Simulation summary

When Bi$_4$NO$_4$I (space group C2/m) is calculated with MACE-MPA-0 (machine-learned potential) (remark: without LO-TO splitting), the highest Γ-point phonon frequency is 485 cm⁻¹. When SrAl2ZrO6 (space group P4/mmm) is calculated with GGA-PBEsol (remark: without LO-TO splitting), the highest Γ-point phonon frequency is 830 cm⁻¹. We ran GFN1-xTB (tight binding) on cubic AlP (-3% biaxial strain parallel to (110)) (remark: without LO-TO splitting) and found that its highest Γ-point phonon frequency is 407 cm⁻¹. Measurements on unstrained AlP (zincblende, F-43m) find a zone-centre TO phonon of 439.4 cm⁻¹ (single crystal). We ran PET-OMat-S (machine-learned potential) on Co3NiCu3Ag (space group P-6m2) (remark: without LO-TO splitting) and found that its highest Γ-point phonon frequency is 270 cm⁻¹. When Cs$_2$La$_2$Sb$_2$O (space group Imm2) is calculated with MACE-MPA-0 (machine-learned potential) (remark: without LO-TO splitting), the highest Γ-point phonon frequency is 407 cm⁻¹. We ran MACE-MPA-0 (machine-learned potential) on 2H-CuAlO2 (space group P63/mmc) (remark: without LO-TO splitting) and found that its highest Γ-point phonon frequency is 757 cm⁻¹. Experimentally, CuAlO2 (delafossite, R-3m) has a highest zone-centre phonon of 767 cm⁻¹ (powder, Raman spectroscopy). We ran MACE-MPA-0 (machine-learned potential) on Zr4AlN3 (space group P63/mmc) (remark: without LO-TO splitting) and found that its highest Γ-point phonon frequency is 504 cm⁻¹. When the hafnium tin oxide HfSnO$_4$ (space group P$\bar{4}$m2) is calculated with MACE-MPA-0 (machine-learned potential) (remark: without LO-TO splitting), the highest Γ-point phonon frequency is 669 cm⁻¹.